{"compound": "orthorhombic Mg3 O4 Zn1", "space_group": "Cmmm", "system": "+3.6% biaxial strain in the (001) plane, other dimensions held", "method": "HSE06+BSE", "refractive index at 589 nm with excitons": 1.949}
{"compound": "rhombohedral Mg1 O6 Sc2 Sn1", "space_group": "R3", "method": "HSE06+BSE", "refractive index at 589 nm with excitons": 2.107}
{"compound": "tetragonal Mg1 S2 Zn1", "space_group": "I-42d", "method": "HSE06+BSE", "refractive index at 589 nm with excitons": 2.382}
{"compound": "tetragonal Ga2 S4 Sr1", "space_group": "I422", "method": "HSE06+BSE", "refractive index at 589 nm with excitons": 2.429}
{"compound": "hexagonal Al1 N1", "space_group": "P63/mmc", "method": "HSE06+BSE", "refractive index at 589 nm with excitons": 2.421, "observed": "Al1 N1 (wurtzite, P63mc): refractive index 2.1 (at 555 nm, 300 K)"}
{"compound": "tetragonal B2 Ge1 Mg1 N4", "space_group": "I-42m", "method": "G0W0+BSE", "refractive index at 589 nm with excitons": 2.277}
{"compound": "Ag3LuBr6", "space_group": "R3", "system": "on the lattice of Na3LuBr6", "method": "HSE06+BSE", "refractive index at 589 nm with excitons": 2.152}
{"compound": "tetragonal F6 Fr3 Y1", "space_group": "I4/m", "method": "HSE06+BSE", "refractive index at 589 nm with excitons": 1.581}
{"compound": "orthorhombic Hg1 O4 S1", "space_group": "Pmn21", "method": "HSE06+BSE", "refractive index at 589 nm with excitons": 1.986, "observed": "refractive index 1.81 (at 589 nm, middle principal value)"}
{"compound": "orthorhombic Ga1 In1 S2", "space_group": "Pmn21", "system": "-0.8% uniaxial strain along [010]", "method": "HSE06+BSE", "refractive index at 589 nm with excitons": 3.258}
{"compound": "PbTa2O6", "space_group": "P4/mmm", "method": "HSE06+BSE", "refractive index at 589 nm with excitons": 2.513}
{"compound": "trigonal Al2 Ga1 N3", "space_group": "P-3m1", "method": "HSE06+BSE", "refractive index at 589 nm with excitons": 2.497, "observed": "Al2 Ga1 N3 (alloy, P63mc): refractive index 2.176 (film, in the basal plane, prism coupling at 632.8 nm)"}